First-principles data

formula; space group; theory; result; experimental value
KNa2Cu3Sb2; R-3m; r2SCAN+rVV10; average volume per atom 23.3 Å³/atom; -
Li3Ca2SbO6; C2/m; the Bethe-Salpeter equation (on r2SCAN's bands); "total oscillator strength per unit volume of the lowest-energy bright exciton 0.92 per nm³; exciton singlet–triplet splitting 208.2 meV; polarization-maximized oscillator strength of the lowest bright excitonic transition 2.8 per nm³; lowest singlet exciton binding energy from the Bethe–Salpeter equation 0.732 eV; splitting between the lowest singlet and the lowest bright exciton 306 meV"; -
cubic zirconium(III) nitride; -; GGA-PBEsol; average volume per atom 11.8 Å³/atom; volume = 11.99 Å³/atom (diffraction)
NaMgBO3; C2/m; r2SCAN, of the electrons alone, at long wavelengths; "optical anisotropy Δn 0.094; refractive index (RI) 1.509"; -